formula  symmetry  case  theory  remark  highest Γ-point phonon frequency [cm^-1]  measured
Ba₂Mg₂P₂O  I4/mmm  -  MACE-MPA-0 (machine-learned potential)  without LO-TO splitting  274  -
Na₂CaSbH  P4/mmm  -  PET-MAD-S 1.6 (machine-learned potential)  without LO-TO splitting  778  -
SrGa₂S₂Se₂  Cccm  -  SevenNet-l3i5 (machine-learned potential)  without LO-TO splitting  356  -
SbNS2F6  C2/m  -  PBEsol+D3(BJ)  without LO-TO splitting  1529  -
TaTiMn₄  F4̄3m  -  PET-OMat-S (machine-learned potential)  without LO-TO splitting  344  -
CdHg₅Se₂Te₄  Cm  -  PBEsol  without LO-TO splitting  164  -
MgZnSe₂  R3̄m  -  PBEsol  without LO-TO splitting  268  -
Ru₂Ni₄AlGe₅  I4/mmm  -  PET-OMat-S (machine-learned potential)  without LO-TO splitting  289  -
SiSSe  Ima2  +1% biaxial strain in the (010) plane  HSE06+D3  without LO-TO splitting  597  -
delafossite LaCuO₂  R3̄m  +2.4% biaxial strain in the (0001) plane  rev-vdW-DF2  without LO-TO splitting  622  unstrained LaCuO2 (3-layer polytype, R-3m): highest zone-centre phonon 652 cm⁻¹ (powder, Raman)
herzenbergite (SnS)  -  +3% biaxial strain in the (001) plane, other dimensions held  LDA  without LO-TO splitting  276  -
α-Bi₂O₃  P2₁/c  +1.6% biaxial strain in the (001) plane  PBEsol  without LO-TO splitting  521  -